Simulation summary

GGA-PBE run on L10 FeNi (P4/mmm), biaxially strained by +2% in the (001) plane, cell otherwise fixed finished: net magnetic moment = 1.70 μB/atom; vs expt.: unstrained Fe0.5Ni0.5 (alloy, Fm-3m): saturation moment per atom = 1.56 μB (single crystal, 300 K, disordered, volume magnetization)
GGA-PBEsol run on ordered Si0.5Sn0.5 (P3m1), (0001) plane strained biaxially by -0.5% (remark: doubtful: the gap is so narrow that the bands may be inverted) finished: hole mass (harmonic mean over directions) = 0.110 m_e
Stillinger-Weber (force field) run on Zn6SeS2Te3 (P31m) finished: volume = 24.7 Å³/atom
PBE+D3(BJ) run on In6TeSe2S3 (Cm) finished: hole mass (harmonic mean over directions) = 0.155 m_e
r²SCAN run on MnSe (F-43m), spins alternating (111) planes finished: net magnetic moment = 0.00 μB/atom
PET-OMat-S (machine-learned potential) run on ordered Sc0.5Ga0.5N (P3m1), using the InGaN2 cell parameters (remark: without LO-TO splitting) finished: highest zone-center phonon frequency = 572 cm-1
GFN1-xTB (tight binding) run on WMoS2Se2 (P3m1), +1.5% biaxial strain in the (0001) plane finished: calculated smallest direct gap = 1.090 eV; vs expt.: WMoS2Se2 (alloy, P63/mmc): optical gap = 1.74 eV (nanostructure, UV-Vis absorbance)
GGA-PBEsol run on ordered Sc0.5Al0.5N (C2/m), biaxially strained by +3% in the (001) plane, cell otherwise fixed finished: static dielectric constant = 82.6
HSE06@PBE run on Al2GaBP4 (Pm) finished: calculated band gap = 1.64 eV
revPBE run on PbSi5Ge5C (Cm) finished: calculated band gap = 0.00 eV
GGA-PBEsol run on In3Sc4YN8 (Pm), (001) plane strained biaxially by +1% finished: hole mass (harmonic mean over directions) = 0.631 m_e, energy relative to the unstrained cell = 2.943 meV/atom, mean in-plane stress, positive in tension = 4.043 GPa
PBE+D3(BJ) run on Mo2Ta2O11 (R-3m), +0.75% strain applied along the [11-20] axis finished: volume = 15.7 Å³/atom
LAK run on cubic lead hafnate (Pm-3m) finished: shear modulus (Hill average) = 95.23 GPa, Young's modulus (Hill average) = 242.2 GPa, elastic constant C11 = 336.4 GPa, elastic constant C12 = 97.33 GPa, elastic constant C44 = 81.75 GPa
SCAN run on Al3Co (Pm-3m), -1.2% strain applied along the [111] axis finished: calculated band gap = 0.00 eV
GGA-PBEsol run on GaIn2Sb3 (Imm2), +1.2% strain applied along the [100] axis finished: longest distance from Ga to its first shell of neighbours = 2.699 Å, mean transverse strain = -0.357 %
DFT-LDA run on cinnabar-type mercury selenide (remark: without LO-TO splitting) finished: highest zone-center phonon frequency = 198 cm-1; vs expt.: HgSe (F-43m): highest zone-centre phonon = 133 cm⁻¹ (90 K, Raman scattering)
PET-OMat-S (machine-learned potential) run on PtCs2C2 (P-3m1), +3% strain applied along the [0001] axis finished: energy relative to the unstrained cell = 20.81 meV/atom, uniaxial stress, positive in tension = 6.951 GPa
GGA-PBEsol run on cubic lead titanate (Pm-3m) finished: shear modulus (Hill average) = 98.77 GPa, Young's modulus (Hill average) = 252.5 GPa, elastic constant C11 = 318.0 GPa, elastic constant C12 = 125.9 GPa, elastic constant C44 = 100.6 GPa; vs expt.: C11 = 234 GPa (cubic paraelectric, 783 K), C44 = 62 GPa (cubic paraelectric, 783 K); PbTiO3 (P4mm): Young's modulus = 81 GPa (298 K)
RPBE run on FeAgBaAs2 (F222) finished: density of states within about 0.4 eV of the Fermi level = 0.387 states/eV per atom, largest spin moment on one atom = 3.065 μB
PET-OMat-S (machine-learned potential) run on CSiO4 (I41md), +1.2% uniaxial strain along [110] finished: volume = 9.8 Å³/atom
Tersoff (force field) run on carbon (Fd-3m), under 3 GPa finished: volume = 5.6 Å³/atom; vs expt.: C (Fd-3m) at ambient pressure: volume = 5.67 Å³/atom (323 K, diffraction)
GGA-PBEsol run on ordered Cd0.5Hg0.5S0.5Te0.5 (P3m1) finished: shear modulus (Hill average) = 12.92 GPa, Young's modulus (Hill average) = 35.53 GPa, elastic constant C11 = 64.47 GPa, elastic constant C12 = 40.18 GPa, elastic constant C13 = 34.19 GPa, elastic constant C33 = 82.95 GPa
TPSS run on Ga3ScO6 (Cm) finished: formation energy = -2.33 eV/atom
GGA-PBEsol run on Ge2BiSb3Te8 (Cm), +3% axial strain along [010] at fixed cross-section finished: mean distance to the nearest neighbour = 2.976 Å, shortest distance from Sb to its first shell of neighbours = 3.008 Å, longest distance from Sb to its first shell of neighbours = 3.295 Å
MACE-MPA-0+D3(BJ) (machine-learned potential) run on Rb2N2O3Se2S (Pm), (001) plane strained biaxially by -0.8% finished: volume = 23.5 Å³/atom
GGA-PBEsol run on Zr3C (R-3c) finished: formation energy = -0.43 eV/atom
bond-order (force field) run on zinc telluride, (001) plane strained biaxially by +1.6% finished: energy relative to the unstrained cell = 2.730 meV/atom, mean in-plane stress, positive in tension = 0.958 GPa
PBE+D3 run on gray antimony (Sb), (0001) plane strained biaxially by -2.4% (remark: without LO-TO splitting) finished: highest zone-center phonon frequency = 147 cm-1; vs expt.: unstrained Sb (rhombohedral beta-phase (grey arsenic type), R-3m): highest zone-centre phonon = 149.2 cm⁻¹ (Raman spectroscopy)
GGA-PBE run on ordered In0.5Al0.5P0.5Sb0.5 (P3m1) finished: lattice constant a = 4.254 Å, lattice constant c = 7.136 Å, density = 4.374 g/cm³, mean distance to the nearest neighbour = 2.585 Å
GGA-PBEsol run on AgMg3 (P63/mmc) (remark: doubtful) finished: density of states within about 0.2 eV of the Fermi level = 0.290 states/eV per atom
r²SCAN run on ordered CoNiGe0.5Si1.5 (Pm), biaxially strained by -1.5% in the (001) plane, cell otherwise fixed finished: density of states within about 0.2 eV of the Fermi level = 0.339 states/eV per atom
GFN1-xTB (tight binding) run on alpha-silicon nitride finished: volume = 11.4 Å³/atom; vs expt.: volume = 10.49 Å³/atom (diffraction)